Calculated properties

MgZn3Te4 (space group P63mc), on the lattice of Zn3CdTe4 | HSE06@PBE | calculated E$_{g}$ (direct) 2.285 eV; vs measured: unstrained MgZn3Te4 (alloy, F-43m): band gap 2.4 eV (UV-vis-NIR transmittance)
Al4PAs3 (space group R3m) | mBJ | calculated E$_{g}$ (direct) 2.819 eV